the tetragonal TiVCrMn(110) surface in P4mm (6.1 Å thick layer) was studied in r²SCAN (remark: doubtful: the cells may be in different spin or electronic states, so their differences needn't come from the stated change), where its electron work function equals 4.72 eV.
Within PBEsol, the rhombohedral MgScS2(10-10) surface in R-3m (10.4 Å thick layer) is found to have an electron work function of 4.15 eV.
A two-dimensional crystal of ZrVTe4 was studied in GAM, where its electron work function equals 4.88 eV.
Within LDA, the tetragonal Hf4GeSi(101) surface in P4/mcc (10.2 Å thick layer) is found to have an electron work function of 3.79 eV.
Within PBEsol, a (10-10)-oriented film of Cu2Al (film thickness ~11 Å, {211}-oriented with respect to the parent cubic axes, Pt in place of the outermost Al) is found to have an electron work function of 5.03 eV.
The (100) surface of V2In in I4/mmm (4.7 Å film) was studied in HSE12s, where its electron work function equals 3.50 eV.
the tetragonal ZrNiGe(100) surface in P4/nmm (13.3 Å thick layer) was studied in PBEsol, where its electron work function equals 4.01 eV.
the tetragonal UFe4Sn2(100) surface in P4_2/mnm (10.6 Å thick layer) was studied in PBEsol (remark: doubtful), where its electron work function equals 4.15 eV.
the tetragonal Rh2Pt3(110) surface in I4/mmm (7.7 Å thick layer) was studied in r²SCAN, where its electron work function equals 5.48 eV.
Within LDA, the (10-11) surface of Au2AgSn4 in R-3m (7.8 Å film) (remark: doubtful) is found to have an electron work function of 4.30 eV.
the tetragonal CaZn2GaAl(100) surface in I-4m2 (4.1 Å thick layer) was studied in EV93, where its electron work function equals 3.22 eV.
A (100)-oriented film of Ca2Pd2Cu (thickness: approx. 7 Å, indexing: ordered cell) was studied in PBEsol, where its electron work function equals 3.40 eV.
Within LDA+U, a (100)-oriented film of CeCu2Si2 (thickness ≈ 8 Å, La substituted for the outermost Ce) is found to have an electron work function of 4.03 eV.
Within r²SCAN+SOC, the (100) surface of Ca3Mg2Ga in Cmmm (8.0 Å film) is found to have an electron work function of 3.16 eV.
Within optB86b-vdW, the tetragonal AgAl3(110) surface in P4/nmm (8.1 Å thick layer) is found to have an electron work function of 4.59 eV.
Within r²SCAN+SOC, the orthorhombic Mg4La2PtCu(010) surface in Amm2 (4.3 Å thick layer) is found to have an electron work function of 2.78 eV.
the rocksalt TaC(001) surface (6.7 Å thick layer) was studied in r²SCAN, where its electron work function equals 3.48 eV. In experiments on it, the work function is 4.3 eV ((001) face, experiment quoted from Aizawa).
Within r²SCAN, the orthorhombic CaY2Au2CuIn3(110) surface in Amm2 (7.1 Å thick layer) is found to have an electron work function of 3.28 eV.
the tetragonal YPt2GaGe(100) surface in P4/nmm (8.3 Å thick layer) was studied in HSE06, where its electron work function equals 4.21 eV.
Within PBEsol, the D0a MoNi3(001) surface (13.2 Å thick layer) is found to have an electron work function of 4.57 eV.
the orthorhombic AgCu6(110) surface in Immm (4.2 Å thick layer) was studied in LDA, where its electron work function equals 5.09 eV.
the trigonal RuNi(11-20) surface in P3m1 (7.9 Å thick layer) was studied in PBEsol, where its electron work function equals 4.61 eV.
Within BEEF-vdW, the orthorhombic Ti2C(100) surface in Pnma (19.8 Å thick layer) is found to have an electron work function of 2.93 eV.
Within HSE06, the tetragonal Ti4MoIr5(110) surface in P4/mmm (8.1 Å thick layer) is found to have an electron work function of 4.49 eV.
The (110) surface of MgPtAs in F-43m (6.4 Å film) was studied in vdW-DF3-opt2, where its electron work function equals 4.53 eV.
Within LDA, the orthorhombic Co3Cu2Al8(110) surface in Cmmm (6.5 Å thick layer) is found to have an electron work function of 4.29 eV.
Within PBEsol, a (100)-oriented film of TiIrAl2 (thickness ≈ 8 Å, Si substituted for the outermost Al) is found to have an electron work function of 4.22 eV.
Within vdW-DF-cx, the (100) surface of LaRuIrGa2 in I-4m2 (8.7 Å film) is found to have an electron work function of 3.95 eV.
A (100) film of BaAu4As2 (about 12 Å thick (on the ordered crystal's own axes)) was studied in BEEF-vdW, where its electron work function equals 3.91 eV.
the tetragonal RhPt4(110) surface in I4/m (8.7 Å thick layer) was studied in SOGGA, where its electron work function equals 5.33 eV.
the hexagonal Mg4Pt2InAl(11-20) surface in P-6m2 (9.0 Å thick layer) was studied in HSEsol, where its electron work function equals 4.23 eV.
Within vdW-DF-cx, the tetragonal Ba2MnO4(100) surface in I4/mmm (9.8 Å thick layer) (remark: not the ground state) is found to have an electron work function of 2.99 eV.